Calculated properties

LDA predicts that SiSe2 (P3221) has a volume of 23.8 Å³/atom. Measurements on SiSe2 (Ibam) find a volume of 28.25 Å³/atom (diffraction).
PET-MAD-S 1.6 (machine-learned potential) predicts that CaGaSiH (P3m1) has a volume of 17.0 Å³/atom. Experimentally, it has a volume of 17.26 Å³/atom (diffraction).
LDA gives NaCl-type calcium sulphide a volume of 21.7 Å³/atom. Experiment gives it a volume of 23.03 Å³/atom (diffraction).
MACE-MPA-0 (machine-learned potential) gives K2MgC2O6 (R-3m) a volume of 12.9 Å³/atom.
PBE+D3 gives ordered Cd0.5Zn0.5Se (P-4m2) a volume of 25.8 Å³/atom.
r²SCAN predicts that TlLi2Sb (Fm-3m) has a volume of 21.8 Å³/atom.
rev-vdW-DF2 gives B1 barium selenide (-3% uniaxial strain along [111]) a volume of 36.7 Å³/atom. In experiments on unstrained BaSe (Fm-3m), the volume is 35.94 Å³/atom (diffraction).
PBEsol gives tetragonal Ba-122 (remark: doubtful: a missing or small moment may come from starting with too little spin, or none) a volume of 18.9 Å³/atom. Measurements on it find a volume of 20.43 Å³/atom (293 K, diffraction).
PBE+D3(BJ) gives SrMgO2 (P4/mmm) a volume of 14.0 Å³/atom.
PBEsol gives PdCu2Sn (P-6m2) a volume of 16.4 Å³/atom.
PBEsol predicts that barium trisulfide (P-42_1m) (-3% biaxial strain in the (110) plane) has a volume of 22.7 Å³/atom. In experiments on unstrained BaS3 (P21212), the volume is 24.16 Å³/atom (diffraction).
PBE predicts that omeiite (OsAs2) (Pnnm) has a volume of 17.5 Å³/atom. Experiment gives it a volume of 16.82 Å³/atom (diffraction).
RPBE gives lead(II) chloride (Fm-3m) a volume of 31.1 Å³/atom. In experiments on PbCl2 (Pnma), the volume is 25.91 Å³/atom (diffraction).
RPBE predicts that fluorite-type strontium chloride has a volume of 31.2 Å³/atom. As measured, it has a volume of 28.23 Å³/atom (diffraction).
PET-OMat-S (machine-learned potential) predicts that antifluorite potassium sulphide has a volume of 34.7 Å³/atom. When it is measured, the volume is 33.65 Å³/atom (diffraction).
MACE-MPA-0 (machine-learned potential) predicts that rutile SnO2 (P42/mnm) (started as Pnnm) has a volume of 12.5 Å³/atom. Measurements on SnO2 (P42/mnm) find a volume of 11.91 Å³/atom (diffraction).
MEAM (force field) gives diamond cubic silicon (Fd-3m) a volume of 20.0 Å³/atom. Experimentally, Si (Fd-3m) has a volume of 20.02 Å³/atom (300 K, diffraction).
PBEsol gives AlB2-type magnesium diboride (P6/mmm) (-0.8% biaxial strain in the (11-20) plane) a volume of 9.3 Å³/atom. Experiment gives unstrained MgB2 (P6/mmm) a volume of 9.68 Å³/atom (diffraction).
Stillinger-Weber (force field) predicts that ordered Cd0.5Hg0.5Se0.5Te0.5 (P3m1) has a volume of 30.9 Å³/atom.
PET-OMat-S (machine-learned potential) predicts that B1 lanthanum monosulfide (-2.4% biaxial strain in the (001) plane) has a volume of 24.3 Å³/atom. Experiment gives unstrained LaS (Fm-3m) a volume of 25.08 Å³/atom (diffraction).
r²SCAN predicts that α-GeTe (R3m) (+1.6% biaxial strain in the (0001) plane) has a volume of 28.3 Å³/atom. Experimentally, unstrained GeTe (Fm-3m) has a volume of 27.16 Å³/atom (diffraction).
r²SCAN gives cubic cerium dioxide (+1.5% biaxial strain in the (001) plane) a volume of 13.7 Å³/atom. As measured, unstrained CeO2 (Fm-3m) has a volume of 13.19 Å³/atom (295 K, diffraction).
PET-OMAD-S (machine-learned potential) gives Ta2AgAl5 (P4/mmm) a volume of 16.0 Å³/atom.
r²SCAN gives LaCu2 (P6/mmm) (at 10 GPa) a volume of 18.4 Å³/atom. Experimentally, LaCu2 (P6/mmm) at ambient pressure has a volume of 20.81 Å³/atom (diffraction).
PBEsol predicts that GaAl2PN2 (P3m1) has a volume of 13.6 Å³/atom.
MACE-MPA-0 (machine-learned potential) predicts that purple plague (AuAl2) (at 10 GPa) has a volume of 17.2 Å³/atom. As measured, AuAl2 (Fm-3m) at ambient pressure has a volume of 18.00 Å³/atom (diffraction).
PET-OMAD-S (machine-learned potential) gives Zr3TiN4 (Pm-3m) a volume of 11.3 Å³/atom.
PBEsol gives YScIn2N4 (P4mm) a volume of 12.7 Å³/atom.
PBE gives SrGaSiH (P3m1) a volume of 19.1 Å³/atom. Measurements on it find a volume of 19.00 Å³/atom (diffraction).
SevenNet-0 (machine-learned potential) predicts that PdCd (P4/mmm) has a volume of 17.6 Å³/atom. Experiment gives PdCd (P4/mmm) a volume of 16.64 Å³/atom (diffraction).
MACE-MPA-0 (machine-learned potential) gives RuMo3N4 (P-6m2) a volume of 9.9 Å³/atom.
PBE predicts that TiNbMo2 (P2/m) has a volume of 16.4 Å³/atom.